Simulation summary

HSE06 hybrid DFT run on CoTi2 (space group I4/mcm, No. 140) (remark: without LO-TO splitting) finished: highest Γ-point phonon frequency = 295 cm^-1
r2SCAN meta-GGA run on AlGaN3Sc (space group I4mm, No. 107), +1.5% biaxial strain in the (110) plane (remark: without LO-TO splitting) finished: highest Γ-point phonon frequency = 716 cm^-1
PET-OMAD-S (machine-learned potential) run on KNaS (space group Pnma, No. 62), on the lattice of KCuS (remark: without LO-TO splitting) finished: highest Γ-point phonon frequency = 398 cm^-1
GGA-PBEsol run on NbO6ScSr2 (space group Fm-3m, No. 225), on the lattice of Sr2AlNbO6 (remark: without LO-TO splitting) finished: highest Γ-point phonon frequency = 993 cm^-1
GGA-PBEsol run on InPS4Zn (space group Imma, No. 74) (remark: without LO-TO splitting) finished: highest Γ-point phonon frequency = 361 cm^-1
DFT-LDA run on Cs3RbTe2 (space group P-4m2, No. 115), at 0.5 GPa (remark: without LO-TO splitting) finished: highest Γ-point phonon frequency = 94 cm^-1
GGA-PBEsol run on Al2PSb (space group R3m, No. 160), at 2 GPa (remark: without LO-TO splitting) finished: highest Γ-point phonon frequency = 428 cm^-1
PET-MAD-S 1.6 (machine-learned potential) run on ZnCd5S4Te2 (space group P1) (remark: without LO-TO splitting) finished: highest Γ-point phonon frequency = 288 cm^-1
r2SCAN meta-GGA run on AlLa3Sn2Y3Zn3 (space group Imm2, No. 44) (remark: without LO-TO splitting) finished: highest Γ-point phonon frequency = 232 cm^-1
r2SCAN meta-GGA run on Cr3N2 (space group R-3m, No. 166), on the lattice of Mo3N2 (remark: without LO-TO splitting) finished: highest Γ-point phonon frequency = 470 cm^-1
GGA-PBEsol run on Nb4Pt (space group Fmmm, No. 69) (remark: without LO-TO splitting) finished: highest Γ-point phonon frequency = 213 cm^-1
r2SCAN meta-GGA run on MgPb2Se4Zn (space group P-42m, No. 111) (remark: without LO-TO splitting) finished: highest Γ-point phonon frequency = 248 cm^-1
MACE-MPA-0 (machine-learned potential) run on Al9NbTaTi (space group Fmm2, No. 42) (remark: without LO-TO splitting) finished: highest Γ-point phonon frequency = 372 cm^-1
HSE06 hybrid DFT run on C3GeSi4 (space group Pmm2, No. 25), at 3 GPa (remark: without LO-TO splitting) finished: highest Γ-point phonon frequency = 817 cm^-1
r2SCAN meta-GGA run on TaW5 (space group Cmmm, No. 65), -3.6% uniaxial strain along [001] (remark: without LO-TO splitting) finished: highest Γ-point phonon frequency = 237 cm^-1
GGA-PBEsol run on TlSnI3 (space group R-3) (remark: without LO-TO splitting) finished: highest Γ-point phonon frequency = 116 cm^-1
GFN1-xTB (tight binding) run on PbTe2 (space group I4/mcm, No. 140), +2.25% shear strain between [110] and [001] (remark: without LO-TO splitting) finished: highest Γ-point phonon frequency = 224 cm^-1
MACE-MPA-0 (machine-learned potential) run on AgGaO8Se2 (space group C2/m, No. 12) (remark: without LO-TO splitting) finished: highest Γ-point phonon frequency = 843 cm^-1
r2SCAN meta-GGA run on Au2GaNi (space group P4/mmm, No. 123) (remark: without LO-TO splitting) finished: highest Γ-point phonon frequency = 194 cm^-1
MACE-MPA-0 (machine-learned potential) run on BaMgSe2 (space group P63/mmc) (remark: without LO-TO splitting) finished: highest Γ-point phonon frequency = 255 cm^-1
PET-OMat-S (machine-learned potential) run on tetragonal silver indium selenide, +1.5% biaxial strain in the (110) plane, other dimensions held (remark: without LO-TO splitting) finished: highest Γ-point phonon frequency = 183 cm^-1; vs measured: unstrained AgInSe2 (I-42d): highest zone-centre phonon 219 cm⁻¹ (single crystal, polarised far-infrared reflectivity at room temperature)
DFT-LDA run on magnesium polonide (space group F-43m, No. 216) (remark: without LO-TO splitting) finished: highest Γ-point phonon frequency = 226 cm^-1
r²SCAN+rVV10 run on S3Se3Sn2Ti (space group P3m1, No. 156) (remark: without LO-TO splitting) finished: highest Γ-point phonon frequency = 346 cm^-1
GGA-PBEsol run on silicon carbide (space group C2/m, No. 12), -3.6% uniaxial strain along [100] (remark: without LO-TO splitting) finished: highest Γ-point phonon frequency = 1040 cm^-1; vs measured: unstrained SiC (3-layer polytype, F-43m): highest zone-centre phonon 795 cm⁻¹ (Raman)
HSE06 hybrid DFT run on gold diantimonide (space group Pnnm, No. 58), on the lattice of PdSb2 (remark: without LO-TO splitting) finished: highest Γ-point phonon frequency = 198 cm^-1
Stillinger-Weber (force field) run on Hg4S3Te (space group P3m1, No. 156) (remark: without LO-TO splitting) finished: highest Γ-point phonon frequency = 342 cm^-1
HSE06+D3(BJ) run on ZrMoS3Te (space group P3m1) (remark: without LO-TO splitting) finished: highest Γ-point phonon frequency = 474 cm^-1
r2SCAN meta-GGA run on GeO8Sn3 (space group C2/m, No. 12) (remark: without LO-TO splitting) finished: highest Γ-point phonon frequency = 784 cm^-1
PET-OMat-S (machine-learned potential) run on SrTiF5 (space group C2/c), at 1.5 GPa (remark: without LO-TO splitting) finished: highest Γ-point phonon frequency = 573 cm^-1
PET-MAD-S 1.6 (machine-learned potential) run on ZnSiN2 (space group I-42d), +1% biaxial strain in the (110) plane (remark: without LO-TO splitting) finished: highest Γ-point phonon frequency = 864 cm^-1
r2SCAN meta-GGA run on BeMg3Te4 (space group Cm, No. 8) (remark: without LO-TO splitting) finished: highest Γ-point phonon frequency = 426 cm^-1
SevenNet-l3i5+D3(BJ) (machine-learned potential) run on AcCuO6Se (space group P312, No. 149) (remark: without LO-TO splitting) finished: highest Γ-point phonon frequency = 643 cm^-1